{"formula": "hexagonal RbSr(CO3)F", "sg": "No. 187", "xc": "r2SCAN meta-GGA", "net moment [μB per atom]": 0.00}
{"formula": "hexagonal TcRh3", "sg": "No. 194", "xc": "r2SCAN meta-GGA", "volume [Å³ per atom]": 13.8}
{"formula": "tetragonal Ni5GeAs", "sg": "No. 123", "xc": "r2SCAN meta-GGA", "net moment [μB per atom]": 0.00}
{"formula": "HgCdSeS", "sg": "R3m", "xc": "r2SCAN+rVV10", "bulk modulus [GPa]": 58}
{"formula": "tetragonal Nb5Si3H", "sg": "No. 140", "case": "nonmagnetic calculation", "xc": "r2SCAN meta-GGA", "volume [Å³ per atom]": 14.5}
{"formula": "CsS3Br2", "sg": "P-1", "xc": "diffusion Monte Carlo on cohesion (with LDA's fixed nodes, against r2SCAN+rVV10)", "correction by diffusion Monte Carlo to the cohesive energy [eV per atom]": -0.12}
{"formula": "trigonal Sr2TeCl2", "sg": "No. 164", "xc": "r2SCAN meta-GGA", "calculated band gap [eV]": 3.45}
{"formula": "cubic AcGaO3", "sg": "No. 221", "xc": "DD-r2SCANH with spin-orbit coupling", "calculated band gap [eV]": 5.91}
{"formula": "tetragonal CuZn2GaTe4", "sg": "No. 82", "xc": "r2SCAN meta-GGA", "electronic permittivity by r2SCAN": 9.47}
{"formula": "TlMnF6", "sg": "P-1", "xc": "G₀W₀@HSE06", "least direct gap within one spin by G0W0 from HSE06 [eV]": 5.11, "splitting of the conduction edge between the spins by G0W0 from HSE06 [eV]": 0.00, "band gap by G0W0 from HSE06 [eV]": 5.07, "splitting of the valence edge between the spins by G0W0 from HSE06 [eV]": 0.00}
{"formula": "orthorhombic NaLa(CO3)2", "sg": "No. 26", "case": "(011) surface", "xc": "r2SCAN+rVV10", "surface energy [J/m²]": 0.70}
{"formula": "MgCoGa2", "sg": "P21/c", "xc": "r2SCAN meta-GGA", "shear modulus [GPa]": 62, "Young's modulus [GPa]": 153}
{"formula": "rhombohedral Ba5La3S8", "sg": "No. 166", "xc": "r2SCAN meta-GGA", "volume [Å³ per atom]": 29.7}
{"formula": "rhombohedral V3N2", "sg": "No. 167", "xc": "r2SCAN+DMFT at 600 K with a fixed double counting, paramagnetic", "paramagnet's gap by DMFT [eV]": 0.0, "mass enhancement by DMFT": 1.28, "electronic heat capacity coefficient γ by DMFT, per formula unit [mJ/(mol K²)]": 9.8, "largest instantaneous local moment along one axis by DMFT [μB]": 1.76, "paramagnet's largest lasting local moment along one axis by DMFT [μB]": 0.15}
{"formula": "trigonal FeCu3Al6", "sg": "No. 156", "xc": "r2SCAN meta-GGA", "energy of formation [eV per atom]": -0.23}
{"formula": "V8Ga", "sg": "R-3", "xc": "r2SCAN meta-GGA", "net moment [μB per atom]": 0.20}
{"formula": "monoclinic Ba2BiTaO6", "sg": "No. 12", "xc": "HSE06 hybrid DFT", "calculated band gap [eV]": 3.54, "experiment": "Ba2BiTaO6 (R-3): band gap 3.2 eV (film, 40 nm, optical absorption)"}
{"formula": "tetragonal Ba2CeTa2N6", "sg": "No. 139", "xc": "r2SCAN meta-GGA", "net moment [μB per atom]": 0.00}
{"formula": "Pd2AgBi", "sg": "Fm-3m", "xc": "r2SCAN+rVV10", "net moment [μB per atom]": 0.00}
{"formula": "tetragonal vanadium dihydride", "sg": "No. 139", "xc": "r2SCAN meta-GGA", "volume [Å³ per atom]": 6.6, "experiment": "VH2 (Fm-3m): volume 6.49 Å³/atom (diffraction)"}
{"formula": "monoclinic Ni3Sn4", "sg": "No. 12", "xc": "DFT (PBEsol)", "net moment [μB per atom]": 0.00}
{"formula": "Zr2TiC2", "sg": "C2/m", "case": "(20-1) surface", "xc": "r2SCAN meta-GGA", "work function [eV]": 3.37}
{"formula": "hexagonal KNbS2", "sg": "No. 194", "xc": "the RPA on the volume (on r2SCAN's orbitals)", "volume by the RPA [Å³ per atom]": 19.88, "experiment": "volume 19.65 Å³/atom (diffraction)"}
{"formula": "ε-Ti2N", "sg": "P42/mnm", "case": "(101) surface", "xc": "r2SCAN meta-GGA", "surface energy [J/m²]": 2.75}